Calculated properties

Compound; Space group; Case; Functional; Remark; Result; lab value
trigonal K1 Sc1 Te2; P-3m1; -; mBJ; -; hole effective mass mh* harmonically averaged over directions 0.369 m_0; -
YScAl2N4; R3m; -; PBEsol on HSE06 bands + spin-orbit coupling; -; "hole drift mobility μp (⊥ c, T = 300 K) 187.4 cm² V⁻¹ s⁻¹; out-of-plane (c-axis) hole mobility at 300 K 533.5 cm² V⁻¹ s⁻¹; ⟨μh⟩ in the strained plane (300 K) 360.5 cm² V⁻¹ s⁻¹; hole mobility μh normal to the plane of strain at 300 K 187.4 cm² V⁻¹ s⁻¹"; -
trigonal F6 Fe1 In1 Sr1; P3m1; in the unit cell of BaInFeF6; r2SCAN meta-GGA; -; largest local spin magnetic moment μ_spin 4.145 μ_B; -
rhombohedral Ge1 Sb2 Sn1 Te5; R3m; -; rVV10; -; bulk modulus 31 GPa; -
tetragonal Ba1 Ni2 P2; I4/mmm; at a pressure of 4.5 GPa; optPBE-vdW; -; calculated energy gap 0.00 eV; Ba1 Ni2 P2 (I4/mmm) at ambient pressure: band gap 0 eV (a metal, no gap)
hexagonal Co1 Pd5; P-62m; biaxial ε∥ = +0.75%, (10-10) plane; MS-B86bl; -; total magnetic moment per atom 0.67 μB/atom; -
rhombohedral Ge2 Si3; R-3m; -; DFT-LDA; -; calculated minimum vertical band gap 1.138 eV; -
rhombohedral Co1 Lu2 Mg1 O6; R-3; -; HSE06 hybrid DFT; -; cell volume per atom 10.5 Å³/atom; -
CaYSb; P4/nmm; -; DFT (PBEsol); without LO-TO splitting; maximum zone-center phonon frequency (no LO-TO splitting) 187 1/cm; -
orthorhombic C4 Hf2 Nb1 Ta1; Cmmm; -; DFT (PBEsol); -; "lowest optical phonon frequency at Γ (imaginary shown as negative) 120.0 1/cm; dimensionless electron–phonon coupling λel-ph 0.588; electronic mean free path ℓ at 300 K 6.385 nm"; -
tetragonal Li2 Mg1 Si1 Te4; I-42m; uniaxial strain ∥ [100]: +2%, transverse dimensions constant; r2SCAN meta-GGA; -; "lowest optical phonon frequency at Γ (imaginary shown as negative) 52.52 1/cm; average high-frequency dielectric constant 5.585; n∞ (orientational average) 2.363"; -
rhombohedral Cd3 Hg2 S4 Se1; R3m; biaxially strained by +3% in the (0001) plane, cell otherwise fixed; r2SCAN meta-GGA; -; lowest optical phonon frequency at Γ (imaginary shown as negative) 21.80 1/cm; -